Computed values

M11-L gives VRuCoSi3 in Pmm2 a calculated band gap of 0.0 eV.
DFT-PBEsol predicts that SrPbGe2O6 in Fm-3m has a volume of 11 Å³ per atom.
PET-OMat-S (machine-learned potential) predicts that AuNi2 in No. 164 (on the lattice of Rh2Au) has a bulk modulus of 64 GPa.
BLYP predicts that GaAu2Mg2 in No. 71 (remark: doubtful: it relaxed to a cell whose proportions differ from the given one's by over 8%) has a volume of 21 Å³ per atom.
HSE06+D3 predicts that Mo3WSe8 in No. 187 (-3% biaxial strain in the (0001) plane, other dimensions held) has a calculated band gap of 1.4 eV.
hybrid DFT (HSE06) predicts that CoNbSe2 in No. 115 (+3.6% biaxial strain in the (001) plane, other dimensions held) has a net magnetic moment of 0.1 μB per atom.
As measured, Cr5B3 (I4/mcm) has a volume of 9.18 Å³/atom (diffraction). PET-MAD-S 1.6 (machine-learned potential) gives Cr5B3 in No. 140 a volume of 9 Å³ per atom.
DFT (r2SCAN) gives AlCu7 in P-6m2 a volume of 12 Å³ per atom.
DFT (r2SCAN) predicts that NiRu3 in No. 123 has a volume of 13 Å³ per atom.
r2SCAN+D3(BJ) gives PbH3BrClF in No. 62 (at 4 GPa) a volume of 16 Å³ per atom.
PET-MAD-S 1.6 (machine-learned potential) predicts that Ga3B3As4Bi2 in No. 156 has an elastic constant C44 of 49.09 GPa, a Poisson's ratio (Hill average) of 0.213, a longitudinal speed of sound in a polycrystal of 4.809 km/s, a transverse speed of sound in a polycrystal of 2.905 km/s and an elastic Debye temperature of 349.5 K.
vdW-DF gives Ni3CoSi8 in No. 65 (+1.5% biaxial strain in the (010) plane) a density of states within about 0.4 eV of the Fermi level of 0.257 states/eV per atom, an energy relative to the unstrained cell of 2.753 meV/atom and a mean in-plane stress, positive in tension of 2.048 GPa.
As measured, unstrained Cu3Pd (Pm-3m) has a volume of 12.56 Å³/atom (diffraction). DFT-PBEsol gives Cu3Au-type Cu3Pd (+0.75% uniaxial strain along [110]) a volume of 12 Å³ per atom.
hybrid DFT (HSE06) gives MnCa2SbO6 in No. 12 (+3.6% shear strain between [001] and [010]) (remark: not the ground state) a net magnetic moment of 0.4 μB per atom.
MACE-MPA-0 (machine-learned potential) gives Co3Ge2 in R-3m a volume of 13 Å³ per atom.
DFT (r2SCAN) predicts that Al8Cu in No. 139 (+2% biaxial strain in the (001) plane) (remark: doubtful) has an energy relative to the unstrained cell of 7.948 meV/atom.
hybrid DFT (HSE06) gives Al2CuCoAg2Ti2 in No. 115 (remark: doubtful) a formation energy of -0.2 eV per atom.
MACE-MPA-0 (machine-learned potential) predicts that FePd2Ni in No. 123 has a bulk modulus of 172 GPa.
hybrid DFT (HSE06) gives V2MgO4 in No. 160 (remark: not the ground state) a net magnetic moment of 0.6 μB per atom.
DFT (r2SCAN) predicts that PbCd4S5 in No. 160 has a density of 4.993 g/cm³, a mean distance to the nearest neighbour of 2.573 Å, a lattice constant a of 4.186 Å, a lattice constant c of 53.72 Å and a mean distance from the Pb site to its 4 nearest neighbours of 2.839 Å.
vdW-DF gives Al2Cu2PtRu in No. 42 (on the lattice of RuCoCu2Al2) a density of states within about 0.2 eV of the Fermi level of 0.746 states/eV per atom.
HISS+SOC gives In8Rh4Ir2SrBa in No. 10 a density of states within about 0.4 eV of the Fermi level of 0.385 states/eV per atom.
DFT-PBEsol predicts that Pd4PtFe3 in No. 47 (on the lattice of Fe3PtNi4) has a mean distance to the nearest neighbour of 2.479 Å and a mean distance from the Pd site to its 12 nearest neighbours of 2.529 Å.
vdW-DF2 predicts that Al2InNi4Y in No. 166 has a volume of 17 Å³ per atom.
HSEsol gives LaSH in No. 187 a volume of 18 Å³ per atom.
DFT (r2SCAN) predicts that Pb3STe2 in No. 71 (-1.5% biaxial strain in the (010) plane) has an energy relative to the unstrained cell of 6.242 meV/atom and a mean in-plane stress, positive in tension of -2.131 GPa.
SevenNet-0 (machine-learned potential) predicts that In5BP3Sb3 in No. 156 (remark: without LO-TO splitting) has a highest zone-center phonon frequency of 512 cm⁻¹.
SevenNet-0 (machine-learned potential) gives Cr3Pt7 in C2/m a formation energy of -0.3 eV per atom.
hybrid DFT (HSE06) predicts that ZrSnO3 in No. 38 (-0.5% biaxial strain in the (010) plane) has a calculated band gap of 2.9 eV.
OFR2 predicts that Pd2CaBaSi2 in No. 99 has a formation energy of -0.6 eV per atom.
DFT (r2SCAN) predicts that AuAg2Sb4 in No. 12 (-1% biaxial strain in the (001) plane) has a lattice constant a of 7.734 Å, a lattice constant b of 4.511 Å, a lattice constant c of 10.30 Å, a density of 8.539 g/cm³, a mean distance to the nearest neighbour of 2.852 Å and a shortest distance from Au to its first shell of neighbours of 2.826 Å.
DFT (r2SCAN) predicts that GaRhV6 in No. 200 (-1.5% biaxial strain in the (110) plane) has a volume of 13 Å³ per atom.